GFN1-xTB (tight binding) gives wurtzite BAs (No. 186) a computed smallest direct gap of 2.582 eV. Experimentally, BAs (zinc blende, F-43m) has a smallest direct gap of 4.12 eV (300 K, spectroscopic ellipsometry).
revPBE predicts that the Li-Au compound Li3Au (No. 225) has a volume of 15.8 Å³ per atom. Experiment gives it a volume of 15.64 Å³/atom (diffraction).
GGA-PBE gives InGa3Al2P2As4 (No. 1) (P1 ordered phase, 36% dissimilar pairs) a computed band gap of 1.05 eV.
r2SCAN meta-GGA predicts that HfSi2C2Sn (P3m1) has a density of states within about 0.4 eV of the Fermi level of 0.275 states/eV per atom.
WC gives L12 Au3Cu (+2% [001] uniaxial strain) a computed band gap of 0.00 eV. In experiments on unstrained Au3Cu (ordered L1_2, Pm-3m), the band gap is 0 eV (metallic, no gap).
rSCAN predicts that K2PdC2 (potassium palladium carbide) (No. 164) (+1.2% [0001] uniaxial strain) has a volume of 23.7 Å³ per atom.
vdW-DF-C09 predicts that fluorite TiO2 (Fm-3m) has an energy of formation of -3.17 eV per atom. In experiments on TiO2 (P42/mnm), the formation enthalpy is -943.9 kJ/mol (298 K, CODATA review of thermochemical data).
PET-OMat-S (machine-learned potential) gives the Th-Au compound ThAu2 (No. 191) an energy of formation of -0.74 eV per atom.
DFT-LDA predicts that Fe2ZrSi2 (iron zirconium silicide) (No. 139) has a density of states within about 0.2 eV of the Fermi level of 0.797 states/eV per atom.
AM05 gives HfZr3N4 (hafnium zirconium nitride) (No. 166) (-0.75% [0001] uniaxial strain) a density of states within about 0.2 eV of the Fermi level of 0.289 states/eV per atom.
PBE+U gives Li5GdO4 (lithium gadolinium oxide) (No. 59) a largest spin moment on one atom of 6.850 μB.
GGA-PBE predicts that SrCaHf2O6 (P4/mmm) has a mean electron mass of 0.48 electron masses.
r2SCAN meta-GGA predicts that ThBi2 (P4/nmm) (at 4 GPa) has a lattice constant a of 4.477 Å, a lattice constant c of 9.152 Å, a density of 11.77 g/cm³, a mean distance to the nearest neighbour of 3.227 Å, a shortest distance from Th to its first shell of neighbours of 3.257 Å and a longest distance from Th to its first shell of neighbours of 3.394 Å. When ThBi2 (C38 (Cu2Sb type), P4/nmm) at ambient pressure is measured, a = 4.495, c = 9.308 Å.
AM05 predicts that LiBeAs (lithium beryllium arsenide) (No. 129) (remark: doubtful: it includes the strain energy of another functional's geometry) has an energy of formation of -0.47 eV per atom.
GGA-PBE predicts that Nb2O5 (niobium oxide) (No. 59) (remark: doubtful: it includes the strain energy of another functional's geometry) has an energy relative to the I4/mmm structure of -101.2 meV/atom.
HSE06@PBE gives KIF4 (I4/mcm) a computed smallest direct gap of 4.452 eV.
GGA-PBE gives HfTiS4 (P-4m2) (remark: doubtful: the gap is so narrow that the bands may be inverted) a hole mass (harmonic mean over directions) of 0.279 m_e.
DFT-LDA predicts that BaMn2As2 (I4/mmm) has a density of states within about 0.2 eV of the Fermi level of 0.348 states/eV per atom and a largest spin moment on one atom of 2.925 μB. Experimentally, it has an ordered moment of 3.88 μB (tetragonal ThCr2Si2-type, for Mn, 10 K, neutron powder diffraction).
GGA-PBE gives TaNb3V2N6 (tantalum niobium vanadium nitride) (No. 156) (ε_biax = -0.75% in the (0001) plane) a density of states within about 0.4 eV of the Fermi level of 0.169 states/eV per atom, an energy relative to the unstrained cell of 2.737 meV/atom and a mean in-plane stress, positive in tension of -5.580 GPa.
LAK predicts that Sn5C3 (tin carbide) (No. 25) has a density of states within about 0.2 eV of the Fermi level of 0.150 states/eV per atom.
SCAN gives tetragonal PbTiO3 (No. 99) (remark: doubtful: it relaxed to a cell whose proportions differ from the given one's by over 8%) an elastic constant C33 of 58.00 GPa, an elastic constant C44 of 59.73 GPa, a Poisson's ratio (Hill average) of 0.252, a longitudinal speed of sound in a polycrystal of 4.418 km/s, a transverse speed of sound in a polycrystal of 2.544 km/s and an elastic Debye temperature of 360.0 K. Measurements on it find a C33 of 66 GPa (tetragonal), a C44 of 71 GPa (single crystal, Brillouin scattering), a Poisson's ratio of 0.2 (perovskite, ceramic, approximate) and a Debye temperature of 337 K (polycrystal, calorimetric, specific heat).
rSCAN gives Nb2S5 (niobium sulfide) (No. 65) (remark: doubtful: it includes the strain energy of another functional's geometry) an energy of formation of -0.68 eV per atom.
GGA-PBEsol gives the Ru-Tl compound RuTl2 (No. 141) (remark: doubtful: it includes the strain energy of another functional's geometry) an energy of formation of 0.58 eV per atom.
MACE-MPA-0 (machine-learned potential) predicts that PbZnTe2 (lead zinc telluride) (No. 115) (same cell size and shape as CdZnTe2) (remark: without LO-TO splitting) has a top optical phonon of 202 cm⁻¹.
GGA-PBEsol predicts that AsTaO4 (Cmmm) (at 3 GPa) has a volume of 11.8 Å³ per atom.
PET-OMat-S (machine-learned potential) gives CoZnO2 (cobalt zinc oxide) (No. 156) (biaxially strained by +2.4% in the (0001) plane, cell otherwise fixed) an energy relative to the unstrained cell of 12.43 meV/atom and a mean in-plane stress, positive in tension of 6.225 GPa.
r2SCAN meta-GGA gives In4Sb3P (No. 215) a Vickers hardness (empirical estimate) of 3.565 GPa, a longitudinal speed of sound in a polycrystal of 3.813 km/s, a transverse speed of sound in a polycrystal of 2.083 km/s and an elastic Debye temperature of 216.4 K.
AM05 predicts that HfZrO4 (hafnium zirconium oxide) (No. 115) has a computed smallest direct gap of 4.344 eV.
r2SCAN+rVV10 predicts that ZrSi2 (zirconium silicide) (No. 70) (remark: doubtful: it includes the strain energy of another functional's geometry) has an energy relative to the Cmcm structure of 129.1 meV/atom.
PBE+D3(BJ) predicts that HfPtSe4 (C2/m) has a lattice constant a of 13.19 Å, a lattice constant b of 3.714 Å, a lattice constant c of 6.130 Å, a density of 8.398 g/cm³, a mean distance to the nearest neighbour of 2.576 Å and a β of the conventional cell of 114.7 °.
DFT-LDA gives hexagonal close-packed Ni (remark: doubtful) a mean Fermi velocity of 2.073 10⁵ m/s.
GGA-PBEsol predicts that MnCoAs (manganese cobalt arsenide) (No. 129) (ε_biax = -1% in the (001) plane) has a net moment of 1.02 μB per atom.